Simulation summary

| formula | space group | case | theory | remark | result | measured |
|---|---|---|---|---|---|---|
| BPH4 (010) surface | Pmn21, #31 | - | r2SCAN+rVV10 | - | E_vac − E_VBM 7.3 eV | - |
| La8Pt3Te5 | R-3m, #166 | - | r2SCAN, from the optical spectrum | - | free-carrier plasma frequency ωp 2.17 eV | - |
| Zr3TaO3NS4 | C2/m, #12 | - | DFT-r2SCAN | - | shear modulus 89 GPa; elastic modulus 229 GPa | - |
| LaAlS3 | Pnma, #62 | - | DFT-r2SCAN | - | shear modulus 48 GPa; elastic modulus 121 GPa | - |
| Mg6HfV2O10 | P21/m, #11 | temperature: 300, mass of: Hf, mass: 48.6 | Boltzmann equation in r2SCAN, with Hf's mass set to 48.6 | without scattering by spins | b-axis lattice thermal conductivity at 300 K (BTE, r2SCAN) with the atomic mass of one element changed 16.22 W/m·K; κph ∥ c (300 K, phonon BTE, DFT-r2SCAN, modified mass for one element) 4.71 W/m·K | - |
| InAlO3 | R-3, #148 | - | G₀W₀@r2SCAN | - | p-type Fermi surface complexity factor Nv*K* from G0W0 6.7; minimum directional hole effective mass (G₀W₀) 1.64 m_e; one-shot GW effective mass of holes in the heaviest direction 2.90 m_e; assured hole complexity factor (G0W0) 6.7; assured DOS mass md* for holes from G₀W₀ 8.20 m_e | - |
| CdSe | P42/mnm | (201) surface | DFT-r2SCAN | - | specific surface energy 0.3 J/m2 | - |
| CdI2-type TiTe2 (0001) surface | - | - | r2SCAN+rVV10 | - | work function Φ 5.0 eV | TiTe2 (1T-CdI2 type, P-3m1): work function = 5.5 eV ((001) face, very-low-energy electron diffraction) |
| Sc7As5Te2 (0001) surface | R-3m, #166 | - | DFT-PBEsol | - | specific surface energy 1.1 J/m2 | - |
| LiGa6Si | Imm2 | - | perturbation theory (r2SCAN) | - | high-frequency dielectric constant ε∞ used in the AMSET calculation 17.9 | - |
| Mg3Rh4Al (110) surface | I41/amd, #141 | - | DFT-r2SCAN | - | specific surface energy 1.9 J/m2 | - |
| Mg3B2O2 | R-3m, #166 | - | rev-vdW-DF2 | - | V/N 10 Å^3/atom | - |
| Fe5RuBe4Si6 (100) surface | I4/mmm, #139 | spin-unpolarized | DFT-r2SCAN | - | specific surface energy 1.9 J/m2 | - |
| Ca3Co2O6 | R-3c, #167 | - | DFT-r2SCAN | - | E_form -2.4 eV/atom | - |
| ZrTi5C3 | C2/m, #12 | - | DFT-r2SCAN | - | calculated band-gap energy 0.0 eV | - |
| Zn5Ga4Al | P4/mmm, #123 | - | DFT-r2SCAN | - | rms Fermi velocity 14.97 10⁵ m/s; a-axis plasma energy ħω_p 11.27 eV; ωp,b 11.27 eV; Drude plasma frequency for E ∥ c 9.49 eV | - |
| Zr4B6Se | P-6m2, #187 | - | DFT-r2SCAN | - | E_form -1.1 eV/atom | - |
| Zr2CoGa8 | P4/mmm, #123 | - | DFT-r2SCAN | - | rms Fermi velocity 6.54 10⁵ m/s; a-axis plasma energy ħω_p 5.61 eV; ωp,b 5.61 eV; Drude plasma frequency for E ∥ c 3.31 eV | - |
| InNb2O6 | P42/mnm | - | DFT-r2SCAN | - | current spin polarization (I_maj − I_min)/(I_maj + I_min) -19 %; ωp,min over all directions 0.29 eV; largest principal value of the plasma frequency tensor 0.42 eV; electron mean free path–resistivity product λρ_0 587.7 10⁻¹⁶ Ω m²; ρλ along the best axis 446.5 10⁻¹⁶ Ω m²; resistivity–mean free path product along the least favorable axis 697.9 10⁻¹⁶ Ω m² | - |
| Hf6MoZn5 | Cmmm | - | DFT-r2SCAN | - | density 11.62 g/cm³; formation energy ΔEcp relative to the most competing phases -14 meV atom⁻¹; cohesive energy per atom 4.55 eV/atom; DOS at EF 0.63 per eV per atom | - |
| LaGaGeO5 | Pbam, #55 | wavelength: 193, thickness: 1200, diameter: 40, bias: 3, gap: HSE06, bands: semilocal | HSE06, with r2SCAN's spin-orbit correction | - | calculated photodiode Eg 4.98 eV | - |
| MgAl2SiN4 (010) surface | Pmn21, #31 | - | DFT-r2SCAN | - | specific surface energy 2.1 J/m2 | - |
| Sc2Cu2In | P4/mbm, #127 | - | DFT-r2SCAN | - | V/N 18 Å^3/atom | - |
| Ti8C3N4 | C2/m | - | r2SCAN with the coupling to phonons | - | electronic specific heat coefficient γ calculated with r2SCAN 11.76 mJ/(mol K²) | - |
| Rb4NbInP4 | I222, #23 | - | DFT-r2SCAN | - | calculated lowest direct bandgap 1.18 eV | - |
| Cd5P2I4 | Cm, #8 | - | r2SCAN+rVV10 | - | V/N 34 Å^3/atom | - |
| Ti3NbN4 | P-3m1 | - | DFT-r2SCAN | - | density 6.21 g/cm³; formation energy ΔEcp relative to the most competing phases 3 meV atom⁻¹; cohesive energy per atom 6.74 eV/atom; DOS at EF 0.32 per eV per atom | - |
| CuSbS2 (112) surface | C2/c, #15 | - | r2SCAN+rVV10 | - | specific surface energy 0.4 J/m2 | - |
| NaC6 | Pmmm, #47 | - | DFT-r2SCAN | - | V/N 11 Å^3/atom | - |
| MnGaSi | I4/mmm, #139 | - | DFT-r2SCAN | - | magnetization M 0.0 μB per atom | - |
| kesterite-type Cu2ZnSiTe4 | - | - | DFT-HSE06 | - | calculated lowest direct bandgap 1.55 eV; density 5.63 g/cm³; formation energy ΔEcp relative to the most competing phases -11 meV atom⁻¹ | Cu2ZnSiTe4 (stannite, I-42m): band gap = 1.47 eV (300 K, direct); Cu2ZnSiTe4 (tetragonal): density = 5.795 g/cm³ (from X-ray cell) |
| ScTiCN | P4/mmm | - | DFT-r2SCAN | - | density 4.59 g/cm³; formation energy ΔEcp relative to the most competing phases 46 meV atom⁻¹; cohesive energy per atom 6.81 eV/atom; DOS at EF 0.10 per eV per atom | - |